## (112̄0)-oriented GaAlPSb surface (space group R3m), 8.3-Å-thick slab
DFT (LDA) results
calculated lowest direct bandgap: 1.132 eV

## Ti-Cu-Al compound TiCu₂Al (space group P4mm), (110)-oriented surface, 8.3-Å-thick slab
DFT-PBEsol results
remark: doubtful: it includes the strain energy of another functional's geometry
surface energy per unit area: 1.99 J m-2

## chalcopyrite-type ZnGeP₂
SevenNet-0 (machine-learned potential) results
mean atomic volume: 20.5 A^3/atom
measured: volume 20.05 Å³/atom (diffraction)

## Mg-Pb compound MgPb (space group Pmma)
DFT-PBEsol results
remark: doubtful: the k-mesh, or the interpolation on it, may be too coarse
density of electronic states g(E) within roughly 0.2 eV on either side of the Fermi level: 0.395 states/eV per atom

## (001)-oriented TiGe₂O₆ surface (space group C2/c), 10.5-Å-thick slab
DFT-PBEsol results
electron affinity χ: 4.62 eV

## (112̄0)-oriented NaCrSSe surface (space group R3m), 3.7-Å-thick slab
CHGNet 0.3.0 (machine-learned potential) results
surface energy per unit area: 0.24 J m-2

## gallium aluminum phosphide (Ga₂AlP₃) (space group I4̄m2)
PBE+D3 results
remark: doubtful: it includes the strain energy of another functional's geometry
ΔH_f: -0.50 eV atom⁻¹

## PtRuPd₂Ni₂Si₃ (space group Amm2)
DFT-PBE results
mean atomic volume: 13.4 A^3/atom

## (112̄0)-oriented HgZnSeTe surface (space group P3m1), 6.5-Å-thick slab
DFT-r2SCAN results
calculated lowest direct bandgap: 1.656 eV

## α-GeSe (space group Pnma), sheet, 1 layer
rev-vdW-DF2 results
remark: doubtful
harmonic mean of the directional hole effective masses: 0.197 m0

## YLuTa2O8 (space group C2), neutral Ta interstitial, 24-atom cell, from the pure elements
PET-OMat-S (machine-learned potential) results
E_form: 4.79 eV

## AlBN2, sheet
DFT-PBEsol results
lattice parameter a: 2.848 Å
average nearest-neighbor distance ⟨d_NN⟩: 1.535 Å
thickness between the outermost atoms: 0.000 Å
average distance from B to its 3 nearest neighbors: 1.507 Å
average distance from Al to its 3 nearest neighbors: 1.759 Å

## BiSeI (space group Pnma)
DFT (LDA) results
mean atomic volume: 30.4 A^3/atom
measured: volume 32.34 Å³/atom (293 K, diffraction)

## barium strontium oxide (BaSr₂O₃) (space group P3̄m1), (101̄0)-oriented surface, 9.6-Å-thick slab
HSE06@PBE results
calculated lowest direct bandgap: 2.280 eV

## SiGe (space group P3m1), (11-20) surface, 7.8 Å film, hydrogen-capped
HSE06@PBE results
calculated band gap: 1.83 eV
measured: Si0.5Ge0.5 (alloy, amorphous): optical gap 1.43 eV (film, hydrogenated a-Si,Ge:H, about 50 at.% Ge, magnetron sputtered, Tauc plot)

## BiSbTe₃, two-dimensional (2D) nanosheet
DFT (LDA) results
electron affinity χ: 4.55 eV

## scandium aluminum nitride (Sc₄AlN₅) (space group C2/m), neutral nitrogen vacancy (VN) (next to 2 Al and 4 Sc), 30-atom supercell, elemental reference states
DFT-PBE results
remark: doubtful: it includes the strain energy of another functional's geometry
E_form: 3.03 eV

## Mg₂TiSiO₆ (space group R3), gallium at the silicon position (GaSi), 1-in-4 replacement
DFT-PBEsol results
lattice parameter a: 4.984 Å
unit-cell edge length c: 13.27 Å
mean distance between the dopant and its 6 nearest neighbours: 1.973 Å
lattice volume change on a per-atom basis: 2.460 %

## Ni-Cu-Al compound NiCuAl₄ (space group P3m1), germanium at the aluminum position (GeAl) (next to 3 Ni), 1-in-16 replacement
DFT-PBEsol results
density of electronic states g(E) within roughly 0.4 eV on either side of the Fermi level: 0.381 states/eV per atom

## (010)-oriented TiO₂-II surface, 8.2-Å-thick slab
Buckingham (force field) results
surface energy per unit area: 1.84 J m-2
measured: TiO2 (rutile, P42/mnm): mean surface energy 2.2 J/m² (surface enthalpy)

## hafnium zirconium niobium nitride (Hf₄ZrNbN₆) (space group P3m1), neutral antisite niobium on the hafnium sublattice (NbHf) (site 3 of 4), supercell size: 36 atoms
DFT-r2SCAN results
density of electronic states g(E) within roughly 0.4 eV on either side of the Fermi level: 0.278 states/eV per atom

## CdMgZn₂Se₂Te₂ (space group Cmm2)
DFT-PBE results
calculated band gap: 0.87 eV

## (0001)-oriented corundum-type Ga₂O₃ surface, 4.5-Å-thick slab
HSE06@PBE results
ionization potential (IP): 7.47 eV

## (100)-oriented PdNiGeSi surface (space group Pmn2₁), 5.1-Å-thick slab
DFT-PBEsol results
average nearest-neighbor distance ⟨d_NN⟩: 2.306 Å
slab thickness between the outermost nuclei: 3.465 Å
shortest interatomic distance d_min: 2.244 Å